Simulation summary

As measured, LaZn (Pm-3m) has a formation enthalpy of -60 kJ/mol (give or take 0.053, at 298 K, by solution calorimetry in tin). Calculations on CsCl-type LaZn (Pm-3m) with r2SCAN meta-GGA yield a formation enthalpy of -0.3 eV per atom.
Calculations on Li2TiF6 (I4/mmm) with r²SCAN+rVV10 yield a formation enthalpy of -3.3 eV per atom.
Calculations on Al Σ5(310) with Au and Mg with PBE yield a GB energy of -0.181 J/m2, a W_sep of 1.71 J/m2 and a solute segregation energy of -0.538 eV per solute.
Calculations on SrLaAl6 (P4/nmm) with r2SCAN meta-GGA yield a formation enthalpy of -0.3 eV per atom.
With PBEsol, we obtain for TiN: the TiN(001) surface with 1 Cl and 2 H added, and 1 N removed, structure b31aa1 an E − E_initial of -2.94 eV.
Calculations on EuCd2As2 (P-3m1) with DFT (PBEsol) yield a non-f band gap (PBEsol, valence from the Hubbard-I limit) of 0.0 eV.
Calculations on TlBi(PO4)2 (I-4) with HSE06 hybrid DFT yield a calculated band gap of 2.5 eV.
With r²SCAN+rVV10, we obtain for PbEuTe2 (P4/mmm) a Wulff shape elongation of 1.06, a flatness of the Wulff polyhedron of 1, a weighted surface energy of the Wulff shape of 0.40 J/m2, a 5 nm particle formation energy of -1.097 eV per atom and an area fraction of {001} facets in the Wulff shape of 32 %.
With golden rule on k·p from HSE with spin-orbit coupling, exact exchange interpolated by composition, we obtain for GaIn3Sb4 subjected to a strain of −2% a coefficient of radiative recombination (B) of 1.18 10⁻¹⁰ cm³/s.
With DFT (PBE), we obtain for Th5Sn3 (101) (I4/mcm) a surface energy per unit area of 1.0 J/m2.
With r2SCAN meta-GGA, we obtain for La2MgPd2 (100) (P4/mbm) a workfunction of 3.2 eV.
With r²SCAN+rVV10, we obtain for TbAlCl6 (10-11) (R-3) a ΔE_ads(CO) with the XC functional of this run of -0.48 eV.
With r²SCAN+rVV10, we obtain for K3Cu3Se2S (Cmcm) a formation enthalpy of -0.8 eV per atom.
Calculations on RbYSe2 (R-3m) with the study of doping limits (r²SCAN+rVV10, against HSE06's band edges) yield a p-type Fermi-level pinning energy above the valence-band maximum of -0.36 eV and an n-type dopability limit below the conduction-band minimum (CBM) of -0.99 eV.
Measurements on LiIO3 (P63) find a band gap of 4.43 eV (experimental indirect gap at room temperature). With HSE06 hybrid DFT, we obtain for hexagonal LiIO3 a calculated band gap of 5.1 eV.
With DFT (PBE), we obtain for KBa4Au5 (010) (Cmcm) a workfunction of 2.0 eV.
Calculations on BaAg4S3 (R-3m) with r²SCAN+rVV10 yield a formation enthalpy of -0.7 eV per atom.
Calculations on SmThNF4 (R-3m) with DFT (PBEsol) (remark: 4f levels left out) yield a calculated band gap of 2.1 eV.
In the lab, V5Ge3 (P63/mcm) shows a volume of 14.23 Å³/atom (diffraction). Calculations on V5Ge3 (I4/mcm) with r2SCAN meta-GGA yield a cell volume per atom of 14 Å³/atom.
Calculations on ThCu2Si2 (103) (I4/mmm) with r²SCAN+rVV10 yield a surface energy per unit area of 1.5 J/m2.
With HSE06 hybrid DFT, we obtain for Lu2O2(SO4) (C2/c) a calculated band gap of 7.3 eV.
With r²SCAN+rVV10, we obtain for B19 MoPt a net spin moment of 0.0 Bohr magnetons per atom.
Calculations on Ir(111) with a surface layer of Ir3Sn (T = 150 °C, strain = +1%) with RPBE harmonic vibrations yield a C-O stretch freq. (CO, top site) of 2025 cm-1.
With r²SCAN+rVV10, we obtain for Rb2In2S5 (C2/c) a formation enthalpy of -1.0 eV per atom.
Calculations on 1.6-micron-thick GaP with 1E15/cm³ doping with PBE phonon scattering with HSE06-matched bands in an energy-diffusion equation yield an electron drift velocity vd at breakdown of 0.732 10⁷ cm/s.
With DFT (PBE), we obtain for LiMgHf2Al2 (P-4m2) a density ρ of 6.35 g/cc, a signed distance to the hull of all other phases (positive above) of 184 meV atom⁻¹, a cohesive energy per atom of 3.90 eV per atom and a DOS at EF of 0.67 per eV per atom.
With r2SCAN meta-GGA, we obtain for Ca5Si2N6 (C2/c) a density ρ of 3.07 g/cc, a signed distance to the hull of all other phases (positive above) of -36 meV atom⁻¹ and a cohesive energy per atom of 5.08 eV per atom.
Calculations on scheelite-type PbMoO4 with DD-r²SCANH with spin-orbit coupling yield a DD-r2SCANH minimum direct gap minus fundamental gap of 0.14 eV.
With r2SCAN meta-GGA, we obtain for Ba2ZnPN (P2_1/m) a density ρ of 5.09 g/cc, a signed distance to the hull of all other phases (positive above) of 23 meV atom⁻¹ and a cohesive energy per atom of 3.65 eV per atom.
Calculations on GaSnO3Cl (R-3) with r²SCAN+rVV10 yield an electron density-of-states effective mass of 0.54 m_e, a smallest principal value of the conduction-band effective mass tensor of 0.36 m_e, a maximum directional electron effective mass of 1.45 m_e, an energy of the next band above the CBM at the same k-point, relative to the CBM of 2.78 eV, a m*_DOS,h of 24.79 m_e and a mh* along the lightest direction of 9.94 m_e.
With r2SCAN meta-GGA, we obtain for BaGeCl4 (P2_1) a high-frequency dielectric constant ε∞ (r2SCAN) of 3.55.
When LaOF (R-3m) is measured, the volume is 15.96 Å³/atom (diffraction). Calculations on rhombohedral LaOF with r2SCAN meta-GGA yield a cell volume per atom of 16 Å³/atom.